Computed values

## In4Sb2AsP [P-42m]
PBE results
bulk modulus: 44 GPa

## Ga4SbAs3 [P-43m]
PET-OMat-S (machine-learned potential) results
bulk modulus: 54 GPa

## SnSiC2 [P-4m2]
vdW-DF-cx results
bulk modulus: 161 GPa

## PtNi4 [C2/m]
MACE-MPA-0 (machine-learned potential) results
bulk modulus: 216 GPa

## TaNb3As2P2 [Pmm2]
MACE-MPA-0 (machine-learned potential) results
bulk modulus: 201 GPa

## Ba2ScTaO6 [Amm2]
SevenNet-l3i5+D3(BJ) (machine-learned potential) results
bulk modulus: 127 GPa

## AuIn4 [Ccce]
MACE-MPA-0 (machine-learned potential) results
bulk modulus: 42 GPa

## Ge3C [P-4m2]
GFN1-xTB (tight binding) results
bulk modulus: 96 GPa

## Ga6N3P2As [P3m1]
PET-MAD-S 1.6 (machine-learned potential) results
bulk modulus: 113 GPa

## Mg3Zn3Al4N8 [C2]
PET-OMAD-S+D3(BJ) (machine-learned potential) results
bulk modulus: 140 GPa

## HgTe [F-43m]
Stillinger-Weber (force field) results
bulk modulus: 42 GPa
measured: bulk modulus = 43 GPa (zincblende)

## CdHgTe2 [P-4m2]
LDA results
bulk modulus: 47 GPa

## In2Ga2AsSb3 [Amm2]
MACE-MPA-0 (machine-learned potential) results
bulk modulus: 45 GPa

## Hg3ZnSeSTe2 [Cm]
Stillinger-Weber (force field) results
bulk modulus: 54 GPa

## NiRu3 [Pm-3m]
PBEsol results
bulk modulus: 314 GPa

## Be3ZnSTeSe2 [Cm]
r²SCAN+rVV10 results
bulk modulus: 75 GPa

## zinc-blende SiGe [F-43m]
PBEsol results
bulk modulus: 82 GPa

## L10 PdPt
EAM (force field) results
bulk modulus: 269 GPa

## Co [Fm-3m]
PBE results
bulk modulus: 204 GPa
measured: bulk modulus = 182 GPa (300 K)

## In3AlGa2N6 [Cm]
PET-MAD-S 1.6+D3(BJ) (machine-learned potential) results
bulk modulus: 169 GPa

## La3Te2S [I4/mmm]
r2SCAN results
bulk modulus: 61 GPa

## Ga2Al2BiAs3 [Fmm2]
PET-OMat-S (machine-learned potential) results
bulk modulus: 53 GPa

## NbMoN2 [P63/mmc]
MACE-MPA-0 (machine-learned potential) results
bulk modulus: 395 GPa

## CrTaC2 [R-3m]
MACE-MPA-0 (machine-learned potential) results
bulk modulus: 280 GPa

## Pb4S2SeTe [C2/m]
PBEsol results
bulk modulus: 54 GPa

## Hg5STe4 [Imm2]
PBEsol results
bulk modulus: 44 GPa

## HfZrSnSe6 [P312]
PET-OMat-S+D3(BJ) (machine-learned potential) results
bulk modulus: 38 GPa

## MoNbO4 [P-421m]
CHGNet 0.3.0 (machine-learned potential) results
remark: doubtful: it relaxed to a cell whose proportions differ from the given one's by over 8%
bulk modulus: 172 GPa

## Ni2GeSi [Pmn21]
MACE-MPA-0 (machine-learned potential) results
bulk modulus: 148 GPa

## CaAl2PbSi [P3m1]
PET-OMat-S (machine-learned potential) results
bulk modulus: 46 GPa

## rock-salt HfN [Fm-3m]
PBEsol results
bulk modulus: 288 GPa
measured: bulk modulus = 306 GPa (rock salt, from single-crystal elastic constants)

## MoO3 [P4/nmm]
SevenNet-0 (machine-learned potential) results
bulk modulus: 85 GPa